## MgZnO$_{2}$ [Pmc2$_{1}$], +3% uniaxial strain parallel to [100]
r2SCAN results
volume: 11.9 Å³/atom

## Zr$_{2}$GeSi$_{3}$ [C2]
SevenNet-0 (machine-learned potential) results
volume: 17.0 Å³/atom

## TiWGa$_{6}$ [C2/m]
SevenNet-l3i5 (machine-learned potential) results
remark: doubtful: it relaxed to a cell whose proportions differ from the given one's by over 8%
volume: 15.5 Å³/atom

## Li$_{2}$AuGe [F-43m], at 4.5 GPa
r2SCAN results
volume: 13.9 Å³/atom
experiment: Li2AuGe (F-43m) at ambient pressure: volume = 14.68 Å³/atom (diffraction)

## NiCuAl$_{2}$ [P4/mmm], under biaxial strain of -0.5% in the (100) plane
PBEsol results
volume: 12.2 Å³/atom

## L12 Pt3Sn [Pm-3m]
PBEsol results
volume: 16.2 Å³/atom
experiment: volume = 16.00 Å³/atom (diffraction)

## WCu [R-3m]
PBE results
volume: 14.5 Å³/atom

## PtGe [P6$_{3}$mc]
vdW-DF-cx results
volume: 17.0 Å³/atom
experiment: PtGe (Pnma): volume = 16.14 Å³/atom (diffraction)

## LaMnSi2 [Cmcm], +1% biaxial strain in the (010) plane
MACE-MPA-0 (machine-learned potential) results
volume: 19.3 Å³/atom
experiment: unstrained LaMnSi2 (Cmcm): volume = 18.86 Å³/atom (293 K, diffraction)

## TaWMo$_{2}$Si$_{8}$ [Cmm2], at 3 GPa
PBE+rVV10L results
volume: 13.6 Å³/atom

## ZnO [F-43m]
r2SCAN results
volume: 11.8 Å³/atom
experiment: ZnO (P63mc): volume = 11.80 Å³/atom (diffraction)

## CdSnO$_{2}$ [P4mm]
r2SCAN+rVV10 results
volume: 16.6 Å³/atom

## PdNiGe2 [Pmn21], +0.75% biaxial strain in the (001) plane
PBEsol results
volume: 14.6 Å³/atom

## PbSnSeTe [P4/mmm], +3% uniaxial strain parallel to [100]
PBE results
volume: 31.9 Å³/atom

## Pb$_{2}$ZrNbO$_{6}$ [P4/mmm], +2% uniaxial strain parallel to [001]
TPSS results
volume: 14.2 Å³/atom

## chalcopyrite ZnSiAs$_{2}$, under biaxial strain of -3% in the (100) plane
PET-MAD-S 1.6 (machine-learned potential) results
volume: 20.8 Å³/atom

## HfNbV$_{2}$O$_{8}$ [P2/m]
LDA results
volume: 10.7 Å³/atom

## Sr$_{2}$NbZrO$_{6}$ [P4/mmm], at 5 GPa
PET-OMat-S (machine-learned potential) results
volume: 13.7 Å³/atom

## PtGeO2 [P4mm]
rev-vdW-DF2 results
volume: 13.9 Å³/atom

## GeS$_{2}$ [Pa-3]
LDA results
volume: 17.3 Å³/atom
experiment: GeS2 (I-42d): volume = 22.88 Å³/atom (diffraction)

## Al2SbAs [P-4m2]
r2SCAN results
volume: 26.1 Å³/atom

## KLaTi$_{2}$O$_{6}$ [P4/mmm]
LDA results
volume: 11.5 Å³/atom

## Co$_{2}$Cu [P-3m1], under biaxial strain of +3% in the (0001) plane
MEAM (force field) results
volume: 11.7 Å³/atom

## Zn$_{2}$AlSi [Fm-3m], at 12 GPa
LDA results
volume: 13.5 Å³/atom